First-principles data

HfGeSe$_{4}$ [I4$_{1}$/a] (+2.4% uniaxial strain along [100]) was studied in optB86b-vdW, where its density of states within about 0.4 eV of the Fermi level equals 0.311 states/eV per atom. Within optB88-vdW, AlSiS [R-3m] is found to have a calculated band gap of 1.07 eV. Within WC, TaVSn [Imma] (on the lattice of TaVAl) is found to have a calculated band gap of 0.00 eV. Within HSE, Ta4CuNi2 [Cmmm] is found to have a lowest optical phonon at the zone centre (negative if imaginary) of 88.21 cm⁻¹. Within BLYP, LaAgInGa2 [Imm2] is found to have a calculated band gap of 0.00 eV. Within RS-DDH+SOC, LuTaO$_{4}$ [I4$_{1}$/a] is found to have a calculated band gap of 6.62 eV. MgZnAsI [R-3m] was studied in HSE06+D3, where its density equals 4.899 g/cm³, its mean distance to the nearest neighbour equals 2.688 Å, its lattice constant a equals 4.073 Å, its lattice constant c equals 41.28 Å and its mean distance from the Mg site to its 6 nearest neighbours equals 2.861 Å. ZrNiP [P-6m2] was studied in r²SCAN, where its resistivity from phonons at 300 K (in the basal plane) equals 41.74 μΩ cm, its resistivity from phonons at 300 K (along c) equals 47.19 μΩ cm, its electron-phonon coupling constant λ equals 0.729 and its electrons' mean free path at 300 K equals 3.315 nm. Within GGA-PBEsol, Mg$_{2}$Ti$_{2}$Au$_{2}$AgZn [P-4m2] is found to have a density of states within about 0.2 eV of the Fermi level of 0.398 states/eV per atom, a shear modulus (Hill average) of 44.98 GPa, a Young's modulus (Hill average) of 119.4 GPa, an elastic constant C11 of 203.5 GPa, an elastic constant C12 of 38.25 GPa and an elastic constant C13 of 104.7 GPa. TlClBr$_{2}$ [P1] was studied in SOGGA11 (remark: doubtful), where its hole mass (harmonic mean over directions) equals 2.301 m_e. Within r²SCAN, AlNbO$_{4}$ [I-4m2] (+1% biaxial strain in the (001) plane) is found to have a strain normal to the (001) plane of -1.066 %. ordered BaYAgSe$_{0.5}$S$_{2.5}$ [Cm] was studied in GGA-PBEsol, where its electron effective mass equals 0.43 m_e. Ag$_{5}$Sn [P-62m] was studied in HSE, where its density of states within about 0.2 eV of the Fermi level equals 0.278 states/eV per atom. Within PET-OMat-S (machine-learned potential), TaVPt$_{6}$ [Cmmm] (+2.4% biaxial strain in the (001) plane) (remark: without LO-TO splitting) is found to have a highest zone-center phonon of 184 cm-1. Within r2SCAN+rVV10, GeSc$_{2}$Se$_{4}$ [R3m] is found to have a lattice constant a of 3.810 Å, a lattice constant c of 40.94 Å, a density of 4.630 g/cm³ and a mean distance to the nearest neighbour of 2.623 Å. Within GGA-PBEsol, CaCN$_{2}$ [C2/m] is found to have a volume of 14.3 Å³/atom. Measurements on CaCN2 (R-3m) find a volume of 14.54 Å³/atom (diffraction).